DFT results

1. AuSn2Sb [R-3m], +1% biaxial strain in the (0001) plane: PET-OMAD-S (machine-learned potential) V/N 25.1 Å^3/atom
2. AgCuAl₂ [Cm, monoclinic]: SevenNet-0 (machine-learned potential) bulk elastic modulus 110 GPa
3. ordered HgMnS₁.₅Te₀.₅ [Pm, monoclinic]: r2SCAN (remark: doubtful: the gap is so narrow that the bands may be crossed or inverted) calculated band gap Eg 0.13 eV
4. Ir₂Ni [P3̄m1, trigonal], uniaxially strained by -2% along [112̄0]: MACE-MPA-0 (machine-learned potential) V/N 13.4 Å^3/atom
5. ordered Rb₀.₈Na₀.₂H [R3̄m, rhombohedral]: PBEsol V/N 23.4 Å^3/atom
6. Ba₄SnP [P4/mmm, tetragonal]: MS1 V/N 43.3 Å^3/atom
7. Sn₅Si₂C [P3m1, trigonal]: GFN1-xTB (tight binding) (remark: without LO-TO splitting) highest optical phonon frequency at Γ 812 cm⁻¹
8. Cd3HgTe4 [R3m], +0.75% uniaxial strain along [1-100]: B3PW91 calculated band gap Eg 1.11 eV; vs measured: Cd0.75Hg0.25Te (alloy, F-43m): optical gap = 1.03 eV (film, electrodeposited, annealed at 300 C, optical absorption)
9. ordered Ga₀.₅Al₀.₅N [P3m1, trigonal], at the lattice parameters of InAlN₂: PBEsol calculated band gap Eg 1.65 eV
10. ordered Ba₀.₅Sr₀.₅Cu₂O₂ [I4̄m2, tetragonal]: PBEsol bulk elastic modulus 80 GPa
11. SnSi3 [R3m], +0.8% biaxial strain in the (0001) plane: PBEsol strain-induced change in total energy 1.426 meV per atom, mean in-plane stress (negative in compression) 1.303 GPa
12. SrCaZnGa [F4̄3m, cubic]: HSEsol wavenumber of the lowest-lying optical phonon at the Brillouin zone centre (negative if imaginary) 68.10 cm⁻¹
13. MgCdZn2Te2S2 [Cm]: r2SCAN mass density 4.655 g/cm³, nearest-neighbor distance averaged over all atoms 2.462 angstrom, lattice parameter along the a axis 13.71 angstrom, b-axis lattice constant 4.204 angstrom, unit cell dimension c 7.369 angstrom, lattice parameter β (conventional cell) 99.83 deg
14. CuCoP [F4̄3m, cubic]: HSE06 (remark: without LO-TO splitting) highest optical phonon frequency at Γ 353 cm⁻¹
15. Al2S2Se [Imm2], on the lattice of Ga2S2Se: r²SCANh calculated minimum direct band gap 2.233 eV
16. HfSnS₂Te₂ [P3m1, trigonal]: r²SCAN+D3(BJ) V/N 27.4 Å^3/atom
17. LaIrRh [Imma]: r2SCAN wavenumber of the lowest-lying optical phonon at the Brillouin zone centre (negative if imaginary) 50.30 cm⁻¹
18. MgH₄O₂Br₂ [C2/m, monoclinic]: PBEsol wavenumber of the lowest-lying optical phonon at the Brillouin zone centre (negative if imaginary) 44.89 cm⁻¹, direction-averaged optical dielectric constant 2.710, long-wavelength index of refraction (isotropic average) 1.646
19. Li₄RaSb₂ [R3̄m, rhombohedral], -1% isotropic strain within the (0001) plane: PBEsol wavenumber of the lowest-lying optical phonon at the Brillouin zone centre (negative if imaginary) 59.82 cm⁻¹
20. Sr2MgS3 [P-3m1]: HSE06 calculated band gap Eg 3.42 eV
21. Ga4AlSb5 [R3m]: PET-MAD-S 1.6+D3(BJ) (machine-learned potential) wavenumber of the lowest-lying optical phonon at the Brillouin zone centre (negative if imaginary) 32.56 cm⁻¹, orientation-averaged phonon thermal conductivity at 300 K 38.28 W/(m·K), lattice thermal conductivity κ⊥ (normal to c) at 300 K 41.57 W/(m·K), lattice thermal conductivity parallel to c (300 K) 31.72 W/(m·K), isotopically pure lattice thermal conductivity κ_pure at 300 K, averaged over x, y and z 39.03 W/(m·K)
22. ZnSn₅ [Cmmm, orthorhombic]: BEEF-vdW V/N 27.0 Å^3/atom
23. ZnSnP2 [P-4m2], -2% biaxial strain in the (001) plane: r2SCAN lattice parameter along the a axis 3.922 angstrom, unit cell dimension c 5.739 angstrom, mass density 4.627 g/cm³, nearest-neighbor distance averaged over all atoms 2.395 angstrom, shortest bond length from P to its first coordination sphere 2.359 angstrom, longest center-to-vertex distance in the P coordination polyhedron 2.505 angstrom; vs measured: unstrained ZnSnP2 (chalcopyrite, I-42d): density = 4.527 g/cm³ (X-ray)
24. Ag₃CuCl₄ [I4̄2m, tetragonal]: SOGGA11-X calculated minimum direct band gap 4.188 eV
25. CaSc₂PdPt [Cmcm, orthorhombic]: r²SCAN+rVV10 density of states within about 0.2 eV of the Fermi energy 0.680 states/eV per atom
26. ordered Sr₀.₅Ca₀.₅O [R3̄m, rhombohedral]: PBEsol bulk elastic modulus 103 GPa
27. MgB₂C₂ [Pnnm, orthorhombic], at 5 GPa: PET-MAD-S 1.6 (machine-learned potential) V/N 8.9 Å^3/atom
28. Hg2MgZn3S6 [Cm]: PET-OMat-S (machine-learned potential) (remark: without LO-TO splitting) highest optical phonon frequency at Γ 342 cm⁻¹
29. Ni2CuSn [I4/mmm], -1% biaxial strain in the (001) plane: SCAN+rVV10 V/N 12.6 Å^3/atom; vs measured: unstrained Ni2CuSn (Fm-3m): volume = 13.05 Å³/atom (diffraction)
30. MgGeO3 [Pmma]: PET-OMat-S+D3(BJ) (machine-learned potential) Debye temperature (elastic) 439.9 K
31. CuInSn [P4₂/mmc, tetragonal]: LDA (remark: doubtful: it includes the strain energy of another functional's geometry) relative energy E_rel (reference: F4̄3m structure) -0.86 meV per atom
32. Au₃TaTe₄ [P4̄3m, cubic]: PBEsol (remark: without LO-TO splitting) highest optical phonon frequency at Γ 191 cm⁻¹